{"compound": "Ge2 La3 Nb2", "space_group": "P4/mmm, #123", "method": "r2SCAN", "cell volume per atom [Å3/atom]": 26.1}
{"compound": "C6 Mn1 Ti12", "space_group": "R-3, #148", "method": "r2SCAN", "cell volume per atom [Å3/atom]": 13.4}
{"compound": "Fe3 Mo1 Sc2", "space_group": "R-3m, #166", "method": "r2SCAN", "cell volume per atom [Å3/atom]": 15.4}
{"compound": "rhombohedral BiFeO3", "space_group": "R3c, #161", "method": "HSE06", "cell volume per atom [Å3/atom]": 12.6, "observed": "volume 12.46 Å³/atom (298 K, diffraction)"}
{"compound": "Ag3NiNbO5", "space_group": "P-1", "method": "r²SCAN+U", "cell volume per atom [Å3/atom]": 13.4}
{"compound": "Cu1 Ga2 Rh1 S5", "space_group": "Pm, #6", "method": "r²SCAN+rVV10", "cell volume per atom [Å3/atom]": 18.9}
{"compound": "Rh2 S6 Si1 Zn1", "space_group": "P42/nmc, #137", "method": "r²SCAN+rVV10", "cell volume per atom [Å3/atom]": 17.8}
{"compound": "ScBeCCl", "space_group": "P63mc", "method": "r2SCAN", "cell volume per atom [Å3/atom]": 13.4}
{"compound": "Mn1 O3 Tl1", "space_group": "Pnma, #62", "method": "r2SCAN", "cell volume per atom [Å3/atom]": 11.3}
{"compound": "Ti4Mn3Al", "space_group": "R-3m", "method": "r2SCAN", "cell volume per atom [Å3/atom]": 15.5}
{"compound": "Zn2TiMoN4", "space_group": "P63/mmc", "method": "r2SCAN", "cell volume per atom [Å3/atom]": 10.5}
{"compound": "Nd2 O5 Sr1 Zn1", "space_group": "Pna21, #33", "system": "spin polarization neglected", "method": "r2SCAN", "cell volume per atom [Å3/atom]": 14.7}
{"compound": "Nb3 O8 V2", "space_group": "P-1, #2", "method": "r2SCAN", "cell volume per atom [Å3/atom]": 11.2}
{"compound": "RbInSiO4", "space_group": "R-3", "method": "r²SCANh", "cell volume per atom [Å3/atom]": 18.2}
{"compound": "LiPaUO6", "space_group": "P3112", "method": "r2SCAN", "cell volume per atom [Å3/atom]": 12.2}
{"compound": "ZrFe2Co6Al3", "space_group": "Immm", "method": "r2SCAN", "cell volume per atom [Å3/atom]": 12.2}